Within rigid-ion Morse (force field), SnMg₂SiO₆ (No. 146) is found to have a C44 of 51.62 GPa, a Poisson's ratio from the Hill-averaged bulk and shear moduli of 0.302, a longitudinal acoustic velocity (polycrystalline average) of 7.478 km s⁻¹, a v_t (polycrystal) of 3.981 km s⁻¹ and an elastic-constant Debye temperature T_D of 608.3 K. Within GFN1-xTB (tight binding), Ge₃Si (No. 12) is found to have a mean atomic volume of 23.7 Å³/atom. Within GGA-PBEsol, a 2D sheet of cadmium diiodide (biaxial in-plane strain ε = +2%) is found to have an EA of 3.89 eV. CoPt (Pm-3m) was studied in GGA-PBE, where its net magnetization equals 1.16 μ_B/atom. Experiment gives CoPt (L1_0, P4/mmm) a saturation moment per atom of 0.95 μB (sample only partially ordered, neutron diffraction). Within GGA-PBEsol, Li2TaNbO6 (C2/m) (+2.4% uniaxial strain along [100]) (remark: doubtful) is found to have an electron band mass of 4.00 mₑ. GaInP₂ (No. 31) (under biaxial strain of -2.25% in the (001) plane, other dimensions fixed) was studied in r²SCAN (remark: without LO-TO splitting), where its highest optical phonon frequency at Γ equals 392 cm^-1. Experimentally, unstrained GaInP2 (alloy, F-43m) has a highest zone-centre phonon of 372 cm⁻¹ (infrared transmission). Within PET-OMat-S+D3(BJ) (machine-learned potential), Ni₃CdCs₄F₁₂ (No. 166) (under biaxial strain of +2.4% in the (0001) plane) is found to have a mean atomic volume of 17.6 Å³/atom. In experiments on unstrained Ni3CdCs4F12 (R-3m), the volume is 16.70 Å³/atom (diffraction). GaIn3O6 (Pm) (+3% uniaxial strain along [100]) was studied in GGA-PBEsol (remark: doubtful), where its direction-averaged hole mass m_h (harmonic mean) equals 1.969 mₑ.